TiCo [R-3m] / DFT (PBEsol) / mean atomic volume 13.0 Å³/atom
NaBiTi2O6 [P4mm] / MACE-MPA-0+D3(BJ) (machine-learned potential) (remark: doubtful: it relaxed to a cell whose proportions differ from the given one's by over 8%) / G_VRH 28.35 GPa / Hill Young's modulus EH 75.34 GPa / elastic constant C11 234.6 GPa / elastic constant C12 56.91 GPa / elastic constant C13 67.73 GPa / elastic constant C33 50.89 GPa
InS (indium monosulfide) [Fm-3m], lattice fixed to that of InSe / r2SCAN meta-GGA / density of states N(E) averaged over approximately EF ± 0.2 eV 0.525 states/eV per atom / mean Fermi velocity ⟨vF⟩ 7.199 10⁵ m/s / elastic constant C11 19.74 GPa / elastic constant C12 44.72 GPa / elastic constant C44 20.54 GPa
hexagonal GePd2, (0001) in-plane biaxial strain of +3%, no out-of-plane cell relaxation / DFT (PBE) / density of states N(E) averaged over approximately EF ± 0.2 eV 0.253 states/eV per atom / energy relative to the unstrained structure 26.70 meV atom⁻¹ / mean in-plane normal stress in the tension-positive convention 8.321 GPa
HfO2 (hafnium oxide) [P4_2/nmc] / HSE03 / theoretical minimum direct band gap 6.150 eV; vs experiment: HfO2 (monoclinic, P21/c): smallest direct gap = 5.61 eV (powder, 300 K, diffuse reflectance)
C2MoW [Pmm2], -0.8% [010] uniaxial strain / r2SCAN meta-GGA / maximum first-shell bond length around tungsten 2.193 Å / mean transverse strain ε_trans 0.178 %
CuPt-ordered AsGa2Sb / r2SCAN meta-GGA / mean atomic volume 25.8 Å³/atom
F4NaNiTl [I4mm] / DFT (PBEsol) / mean atomic volume 14.5 Å³/atom
O4SiSn [P2_1] / DFT (PBE) (remark: without LO-TO splitting) / highest optical phonon frequency at Γ 1064 cm^-1
CoSi8Ti3 [Pm-3m] / PET-OMat-S (machine-learned potential) (remark: without LO-TO splitting) / highest optical phonon frequency at Γ 406 cm^-1
Cd3SeTe2 [P3m1], under an applied pressure of 3 GPa / PBEsol+D3(BJ) / mean atomic volume 29.1 Å³/atom
CGe3Si3Sn [Cm] / MACE-MPA-0 (machine-learned potential) / G_VRH 24.52 GPa / Hill Young's modulus EH 64.99 GPa / Poisson's ratio (Voigt–Reuss–Hill average) 0.326 / Vickers hardness predicted by an empirical model 3.702 GPa / polycrystalline longitudinal sound velocity 4.558 km s⁻¹ / transverse elastic wave velocity in the polycrystal 2.318 km s⁻¹
Cd2SSe [I2_12_12_1] / DFT-LDA / mean atomic volume 25.9 Å³/atom
Mn2Na4O5Rb2 [P4_2/mnm] / PBE+U / maximum local spin moment 4.360 Bohr magnetons
Cl2Li5N [R-3m], -1.5% [1-100] uniaxial strain / r2SCAN meta-GGA / energy relative to the unstrained structure 0.801 meV atom⁻¹ / uniaxial stress σ (positive in tension) -1.290 GPa
CdO2Zn [P-6m2] / DFT (PBE) / enthalpy of formation -1.07 eV per atom